First-principles data

La2PtAs2 [P63/mmc] / SevenNet-l3i5 (machine-learned potential) / average volume per atom: 26 A^3/atom
C4H3FeO4P [Cc] / r2SCAN+D3(BJ) / average volume per atom: 13 A^3/atom [measured: volume 14.06 Å³/atom (123 K, diffraction)]